Computed values

CsSiTe3 in P-1 by r2SCAN-L => cell volume per atom 40.4 Å³ per atom
InOSc₂ in R3̄m by HSE06 => cell volume per atom 16.7 Å³ per atom
W3Ta2C5 in P-6m2 by r2SCAN+SOC => cell volume per atom 10.8 Å³ per atom
ordered Ba₀.₂Sr₀.₈ in R3̄m by r2SCAN+SOC => cell volume per atom 57.4 Å³ per atom
Ba4PIBr4 in Cm by r2SCAN => cell volume per atom 41.6 Å³ per atom
Sr2NiAuP2 in P-6m2 by HISS => cell volume per atom 21.5 Å³ per atom
ordered Sn₀.₃₇₅Ge₀.₆₂₅ in Cm, +3% biaxial strain in the (001) plane by optB88-vdW => cell volume per atom 29.8 Å³ per atom
Y3Zr in Pm-3m by rev-vdW-DF2 => cell volume per atom 28.8 Å³ per atom
ZrAuGa2 in P4/mmm by OFR2 => cell volume per atom 17.1 Å³ per atom
Ag₅Cu₂ in C2/m by r2SCAN => cell volume per atom 15.7 Å³ per atom
BeLiP in P6̄m2 by MS2 => cell volume per atom 12.5 Å³ per atom [experiment: BeLiP (P4/nmm): volume 13.15 Å³/atom (diffraction)]
wurtzite CdO by HISS => cell volume per atom 16.0 Å³ per atom [experiment: CdO (Fm-3m): volume 12.94 Å³/atom (diffraction)]
akimotoite (MgO₃Si), +4.5% uniaxial strain along [0001] by SOGGA => cell volume per atom 9.1 Å³ per atom [experiment: unstrained MgO3Si (R-3): volume 8.75 Å³/atom (diffraction)]
Al₄As₃In₂P₃ in P3m1, -1% biaxial strain in the (0001) plane by r2SCAN => cell volume per atom 23.1 Å³ per atom
BiInS₂ in C2/m by PBEsol => cell volume per atom 25.4 Å³ per atom
BaCaPd₄Zn₄ in Cmmm by MACE-MPA-0 (machine-learned potential) => cell volume per atom 20.8 Å³ per atom
Mo₂P₄TaTi in Pmm2 by PBEsol => cell volume per atom 14.6 Å³ per atom
Y6Hg2AlIn3 in I4mm by r2SCAN => cell volume per atom 25.7 Å³ per atom
AlGa₂Y₄ in R3̄m by BEEF-vdW => cell volume per atom 25.5 Å³ per atom
Pb₄SSe₂Te in P4/mmm by LDA => cell volume per atom 27.7 Å³ per atom
ferroelectric LiO₃Ta in R3c by PET-OMat-S+D3(BJ) (machine-learned potential) => cell volume per atom 10.5 Å³ per atom [experiment: volume 10.56 Å³/atom (diffraction)]
Nb₅W in Cmmm by HSE06 => cell volume per atom 17.4 Å³ per atom
Sc2Ag4Cu2B in I4/mmm by SevenNet-0 (machine-learned potential) => cell volume per atom 15.9 Å³ per atom
InAl2N3 in P-3m1, +0.8% uniaxial strain along [11-20] by PBEsol => cell volume per atom 9.7 Å³ per atom
Mo₂NbSb in P4₂/mmc by r2SCAN => cell volume per atom 17.0 Å³ per atom
C₄Ti₃W in Amm2 by TM => cell volume per atom 13.0 Å³ per atom
Pb₂SSe₃Sn₂ in R3m by HSEsol => cell volume per atom 26.6 Å³ per atom
pyrite-type RuTe₂, at 3 GPa by LAK => cell volume per atom 22.9 Å³ per atom [experiment: RuTe2 (Pa-3) at ambient pressure: volume 21.75 Å³/atom (diffraction)]
BiCuIn₂Se₂ in I4̄m2 by PET-OMat-S+D3(BJ) (machine-learned potential) => cell volume per atom 28.7 Å³ per atom
V2MoFe in Fm-3m by SevenNet-0 (machine-learned potential) => cell volume per atom 13.2 Å³ per atom
AgC₂Na in P4/mmm by vdW-DF2 => cell volume per atom 19.6 Å³ per atom
Nb in Im-3m, +1% biaxial strain in the (001) plane by SevenNet-0 (machine-learned potential) => cell volume per atom 18.4 Å³ per atom [experiment: unstrained Nb (Im-3m): volume 18.56 Å³/atom (diffraction)]